Ti3S4Te2 (C2/m) by optB88-vdW => average volume per atom 24 Å³ per atom
CaMnAu2 (Fm-3m) by TM => average volume per atom 19 Å³ per atom
Ba2Ni4In3Ga (No. 115), at the lattice parameters of Ba2Pt4In3Ga by DFT-PBEsol => avg. NN distance rNN 2.793 angstrom, mean radius of the first coordination shell around the nickel site 2.658 angstrom
Cu3Bi (No. 194), at the lattice parameters of Cu3Sn by DFT-r2SCAN => N(E) within ~0.2 eV of EF 0.254 states/eV per atom
C8H22N2O20 (No. 2), under an applied pressure of 4.5 GPa by rVV10 => theoretical minimum direct energy gap 3.053 eV [expt.: C8H22N2O20 (P-1) at ambient pressure: optical gap = 4.01 eV]
Pb5MgSe3Te3 (P3m1), -3% biaxial strain in the (11-20) plane by DFT-HSE06 => theoretical minimum direct energy gap 0.899 eV, strain energy Es 14.17 meV per atom, average in-plane stress (σxx + σyy)/2 (tensile > 0) -2.727 GPa
Y3GaSe4S2 (No. 1) by PBE0 => theoretical minimum direct energy gap 3.219 eV
Sc6AlN7 (No. 139) by PET-OMat-S (machine-learned potential) => average volume per atom 11 Å³ per atom
Ta2NbS6 (P-31m) by rev-vdW-DF2 => ρ_calc 6.258 g/cm^3, avg. NN distance rNN 2.473 angstrom, a-axis length 5.804 angstrom, c-axis lattice parameter 5.886 angstrom, average of the 6 shortest interatomic distances from the Nb site 2.485 angstrom
Sr3Cd2SnGe (C2/m) by PET-OMat-S (machine-learned potential) => speed of sound (shear waves, polycrystal) 1.682 km s⁻¹, Debye temperature from elastic constants 175.2 K
Tl2BiO5 (C2/c), -2.25% uniaxial strain along [100] by TM => N(E) within ~0.4 eV of EF 0.198 states/eV per atom
C28H26Sn2 (No. 2) by rVV10 => average volume per atom 10 Å³ per atom